Calculated properties

Formula	Symmetry	Case	Method	Remark	Result	lab value
Pd₅Co₂Sn	I4/mmm, no. 139	-	MACE-MPA-0 (machine-learned potential)	-	bulk modulus 154 GPa	-
Pt3AuSn8	R-3	at 3 GPa	DFT (PBEsol)	-	calculated band gap 0.00 eV	-
Cr₂InC	R3m, no. 160	-	DFT (r2SCAN)	-	elastic Debye temperature 536.9 K	-
WNi7	Fm-3m	-	DFT (r2SCAN)	-	density of states within about 0.2 eV of the Fermi level 0.837 states/eV per atom; spin polarisation near the Fermi level -44.03 %	-
NbVN₂	Pmm2, no. 25	-	DFT (r2SCAN)	-	lattice constant a 2.769 Å; lattice constant b 2.860 Å; lattice constant c 4.922 Å; density 7.321 g/cm³; mean distance to the nearest neighbour 2.132 Å; shortest distance from N to its first shell of neighbours 2.108 Å	-
HfTi2S6	P-31m	-	r2SCAN+D3(BJ)	-	bulk modulus 43 GPa	-
Fe₂Pd₂Ni₅	C2/m, no. 12	-	DFT (PBEsol)	-	net magnetic moment 1.06 μB/atom	-
FeCo₃Pt	P2₁/m, no. 11	-	PET-OMat-S (machine-learned potential)	without LO-TO splitting	highest zone-center phonon frequency 245 cm-1	-
Au₃PSSe₃	Cm, no. 8	-	DFT (PBEsol)	-	formation energy 0.04 eV/atom	-
L12 TiCo₃	-	under biaxial strain of +3% in the (110) plane	MEAM (force field)	-	volume 12.2 Å³/atom	unstrained TiCo3 (Pm-3m): volume 11.38 Å³/atom (diffraction)
Rb₂CaBr₂I₂	I4/mmm, no. 139	-	DFT (r2SCAN)	-	density 3.495 g/cm³; mean distance to the nearest neighbour 3.150 Å; lattice constant a 5.645 Å; lattice constant c 18.62 Å; mean distance from the Br site to its 2 nearest neighbours 2.823 Å	-
TaRuSi	Pnma, no. 62	-	DFT (r2SCAN)	-	volume 14.6 Å³/atom	-